Nb2Ni (I4/mcm) by r2SCAN => lowest optical phonon frequency at Γ (imaginary shown as negative) 87.78 1/cm
m-O2Zr by r2SCAN => calculated bandgap 4.13 eV [measured: band gap = 5.5 eV]
PdAgN2 (P63/mmc) by MACE-MPA-0 (machine-learned potential) => G_VRH 41.68 GPa, E_Hill 113.3 GPa, elastic stiffness constant C11 165.2 GPa, elastic stiffness constant C12 84.42 GPa, elastic stiffness constant C13 117.8 GPa, elastic stiffness constant C33 316.9 GPa
LaNiSiZn (R3m) by r2SCAN => ρ0λ within the basal plane 13.09 10⁻¹⁶ Ω m², ρλ figure of merit for c-axis transport 18.10 10⁻¹⁶ Ω m²
NbRh2 (Fd-3m) by r2SCAN => formation enthalpy -0.20 eV/atom
In2N4ScY (Pmm2) by PBEsol => G_VRH 99.40 GPa, E_Hill 251.8 GPa, Voigt-Reuss-Hill Poisson ratio ν_VRH 0.267, longitudinal wave velocity of the polycrystalline aggregate 6.741 km/s, vt (polycrystal) 3.803 km/s
Hf3N4 (C2/m), -2.25% equibiaxial strain in (001) by r2SCAN (remark: doubtful) => static relative permittivity 36.5 [measured: Hf3N4 (amorphous): static permittivity = 30 (film, grown by atomic layer deposition)]
K2SSb2SeTe2 (P1) by optB86b-vdW => electron effective mass m* 0.40 mₑ
B4CuNi3Pr2 (C222) by HISS => near-Fermi-level density of states (DOS, window half-width ≈ 0.2 eV) 0.380 states/eV per atom, spin polarization P close to the Fermi level 23.05 %, max. atomic spin moment ms 2.064 μB
AgGa2PtTi2 (P-6m2) by PBEsol => V/N 15.4 A^3/atom
CuGdOSe (P4/nmm), under uniaxial strain of +2.25% in the [100] direction by PBEsol => calculated bandgap 0.97 eV
BaSrCa2O2Te2 (P3m1), +1.2% biaxial strain in the (0001) plane by r²SCAN+D4 => E(ε) − E(0) 1.421 meV per atom, average in-plane normal stress (+ tensile, − compressive) 0.634 GPa
AuIrMnPt (Pmmm) by LDA (remark: not the ground state) => formation enthalpy 0.09 eV/atom
ordered Ga0.25Al0.75N (P-4m2) by PBEsol => V/N 10.7 A^3/atom
ordered Zn0.5Hg0.5Te (P3m1), +3% biaxial (11-20) strain at constant perpendicular cell length by r2SCAN => lowest optical phonon frequency at Γ (imaginary shown as negative) 20.77 1/cm
Sc3HfZr2Ni6 (C2/m), +2% biaxial strain in the (001) plane by HSE06 => calculated bandgap 0.00 eV
As2Cs3Cu2Rb (Pm) by r2SCAN => mean separation ⟨d⟩ between arsenic and its 2 closest neighbors 2.321 Å
Mg2Si2Y (P4/mmm), +1.6% biaxial (001) strain at constant perpendicular cell length by PET-OMAD-S (machine-learned potential) (remark: without LO-TO splitting) => top zone-centre optical mode 470 1/cm
Pb3SnS4 (P4/mmm) by TASK => calculated bandgap 0.72 eV
GaBr2I (P63/mmc), -0.5% biaxial strain in the (11-20) plane by r2SCAN => V/N 41.0 A^3/atom
CuMoPt2 (P4/mmm) by PBEsol (remark: doubtful) => intrinsic resistivity at 300 K 10.0 μΩ·cm
CY2Zn (P6_3/mmc) by HSE06 (remark: doubtful: it relaxed to a cell whose proportions differ from the given one's by over 8%) => calculated bandgap 0.00 eV
Au4LuSn (P6/mmm) by r²SCAN+SOC => near-Fermi-level density of states (DOS, window half-width ≈ 0.2 eV) 0.383 states/eV per atom
Al3GaO6 (Pc), +2% uniaxial strain along [010], other dimensions held by r2SCAN => avg. NN distance rNN 1.883 Å, shortest O–X distance (X in the first shell) 1.869 Å, longest center-to-vertex distance in the O coordination polyhedron 2.138 Å
CuGaI4 (I-4) by r²SCAN+SOC => V/N 37.9 A^3/atom [measured: volume = 35.91 Å³/atom (diffraction)]
Cd5Zn (P-6m2), lattice parameters set to Mg5Zn values by PBEsol => near-Fermi-level density of states (DOS, window half-width ≈ 0.2 eV) 0.381 states/eV per atom, intraband plasma frequency ωp (isotropic average) 8.445 eV, basal-plane Drude plasma energy ħω_p 7.888 eV, ħω_p,c 9.461 eV, ⟨ρλ⟩ (orientational average) 9.133 10⁻¹⁶ Ω m², ρ0λ within the basal plane 10.02 10⁻¹⁶ Ω m²
CdHfZn4 (P4/mmm) by WC => near-Fermi-level density of states (DOS, window half-width ≈ 0.2 eV) 0.312 states/eV per atom
SSeTeZn3 (Cm), [001]–[010] shear strain: +1.12% by PBEsol (remark: without LO-TO splitting) => top zone-centre optical mode 303 1/cm
ZrTaSn2S8 (C2/m) by HSE12s+SOC => calculated bandgap 0.00 eV
Ca3O6Se (R-3) by r2SCAN => orientationally averaged effective hole mass (harmonic average) 2.312 mₑ
Ni2CuSn (I4/mmm), +2% biaxial strain in the (001) plane, other dimensions held by r2SCAN => lowest optical phonon frequency at Γ (imaginary shown as negative) 135.9 1/cm
Ti2Ni2InBi (I-42d) by PET-OMat-S (machine-learned potential) => elastic stiffness constant C44 51.99 GPa, highest Gamma-point phonon wavenumber of the calculated cell 245.1 1/cm, Voigt-Reuss-Hill Poisson ratio ν_VRH 0.277, longitudinal wave velocity of the polycrystalline aggregate 4.695 km/s, vt (polycrystal) 2.607 km/s, θD^el 328.9 K